Fe$_2$PtNi in No. 99, +3% [001] uniaxial strain by PBEsol → mean transverse strain ε$_{trans}$ -0.920 %
rock-salt NaCl in No. 225 by SevenNet-0 (machine-learned potential) → average volume per atom 23.0 Å3/atom [experiment: volume = 22.42 Å³/atom (295 K, diffraction)]